Calculated properties

crystal  space group  case  experiment  functional  remark  result
LaAlO3  I4/mcm  +2% uniaxial strain along [001]  -  DFT (PBE)  -  mean lateral strain ε_lat -0.565 %
Y₃Sc₂GaN₆  Cm  -  -  SevenNet-0 (machine-learned potential)  -  formation enthalpy -1.48 eV/atom
HfVSSe₃  P3m1  +1% [11̄00] uniaxial strain  -  PBE+D3(BJ)  -  lattice parameter along the a axis 3.553 Å; c-axis length 23.28 Å; ρ_calc 6.543 g/cm^3; average nearest-neighbor distance ⟨dNN⟩ 2.550 Å; shortest Se–neighbor distance in the first coordination shell 2.517 Å; distance from Se to its farthest first-shell neighbor 2.644 Å
InAl3P4  Pm  at 1 GPa  -  HSE06@PBE  -  calculated smallest direct gap 2.465 eV
ordered Mg₀.₅Cd₀.₅Sc₂O₄  F4̄3m  -  -  DFT (PBEsol)  -  ρ_calc 4.242 g/cm^3; average nearest-neighbor distance ⟨dNN⟩ 2.085 Å; lattice parameter along the a axis 8.862 Å; mean bond length between the Sc site and its 6 nearest neighbours 2.112 Å
Sc₂In₂AlBN₆  Cm  -  -  DFT (PBE)  -  directionally averaged hole effective mass (harmonic mean) 1.319 m_0
Na4RuIrO6  C2  +1.5% uniaxial strain along [100], other dimensions held  -  DFT (PBEsol)  -  average nearest-neighbor distance ⟨dNN⟩ 2.108 Å; shortest Ir–neighbor distance in the first coordination shell 2.050 Å; distance from Ir to its farthest first-shell neighbor 2.059 Å
Fe₆PtNi  P4/mmm  (110)-plane biaxial strain: -2.25%, cell clamped out of plane  -  DFT-LDA  -  calculated energy gap 0.00 eV
Hf₂ZrCrC₄  C2/m  -  -  r2SCAN meta-GGA  -  calculated energy gap 0.00 eV
Fe₃Co₂  C2/m  (010)-plane biaxial strain: +2%, cell clamped out of plane  -  DFT (PBE)  -  magnetic moment 2.29 μB/atom
tetragonal PbTiO₃  -  -  -  HSE06 hybrid DFT  -  calculated energy gap 2.87 eV
Lu₂SSe₂  P6̄m2  -  -  MACE-MPA-0 (machine-learned potential)  -  Voigt–Reuss–Hill shear modulus 20.57 GPa; E_VRH 55.44 GPa; C11 106.0 GPa; C12 77.23 GPa; C13 6.10 GPa; C33 154.9 GPa
Si₃Ge₂Sn  Imm2  under biaxial strain of -2.4% in the (001) plane  -  r2SCAN meta-GGA  -  calculated energy gap 0.25 eV
Pb₂BiNbO₆  Pmm2  -  -  rVV10  -  volume 17.4 Å³/atom
SiPBr  Ima2  -  -  PBE+D3(BJ)  -  calculated energy gap 0.95 eV
ordered Rb₀.₅Li₀.₅PbCl₃  P4/mmm  -  -  HSE06@PBE  -  calculated energy gap 2.10 eV
CsBrF₆  R3̄  -2.25% uniaxial deformation along [0001], cell otherwise fixed  unstrained CsBrF6 (R-3): highest zone-centre phonon 562 cm⁻¹ (powder, Raman)  DFT (PBEsol)  without LO-TO splitting  ω_max(Γ) 552 cm⁻¹
NbMoSe₃S  P3m1  -  -  GFN1-xTB (tight binding)  -  volume 18.2 Å³/atom
NiRu  R3̄m  -  -  PET-OMat-S (machine-learned potential)  -  volume 12.5 Å³/atom
W₂C  Pbcn  under biaxial strain of -2.4% in the (001) plane  -  DFT (PBE)  -  distance from C to its farthest first-shell neighbor 2.126 Å; out-of-plane strain ε⊥ for the (001) orientation 2.125 %
Mo3Ru5  Pmm2  -3% biaxial strain in the (001) plane  -  r2SCAN meta-GGA  -  volume 13.9 Å³/atom
SrY2CoO5  Immm  spins alternating (001) planes  -  HSE06 hybrid DFT  -  largest atomic spin magnetic moment 2.439 μ_B
ordered GaP₀.₅As₀.₅  R3m  at the lattice parameters of In₂PAs  -  DFT (PBE)  -  frequency of the lowest Γ-point optical mode (negative values denote imaginary frequencies) 73.27 cm⁻¹
RuFe  Cmmm  pressurized to 4 GPa  -  PET-OMat-S (machine-learned potential)  -  volume 12.9 Å³/atom
CsLi₂CuO₂  I4/mmm  -  -  DFT (PBEsol)  -  ρ_calc 4.749 g/cm^3; average nearest-neighbor distance ⟨dNN⟩ 2.126 Å; lattice parameter along the a axis 4.157 Å; c-axis length 9.808 Å; mean bond length between the Cs site and its 13 nearest neighbours 3.109 Å
chalcopyrite CdSnAs₂  I4̄2d  -  formation enthalpy -60.7 kJ/mol  LAK  doubtful: it includes the strain energy of another functional's geometry  formation enthalpy -0.20 eV/atom
L10 NiPd  P4/mmm  P4/mmm configuration, 67% heteroatomic pairs  -  DFT (PBE)  doubtful: it includes the strain energy of another functional's geometry  E − E(P4/mmm order, 22% unlike pairs) 17.30 meV atom⁻¹
antiperovskite Mn₄N  -  -  saturation moment per atom 0.228 μB (fcc)  DFT (PBE)  doubtful  magnetic moment 0.28 μB/atom
Hf₃Sn₂Se₆Te₄  P3m1  -  -  PBE+D3(BJ)  -  volume 27.0 Å³/atom
KScTi₂O₆  P4/mmm  -  -  HSE06 hybrid DFT  -  calculated smallest direct gap 3.339 eV
CsAuSe  Cmcm  under biaxial strain of +2.25% in the (001) plane  unstrained CsAuSe (Cmcm): volume 35.34 Å³/atom (diffraction)  DFT (PBE)  -  volume 41.5 Å³/atom
Sc₂Bi₂AsCl  P3m1  -  -  PBE+D3(BJ)  -  formation enthalpy -0.65 eV/atom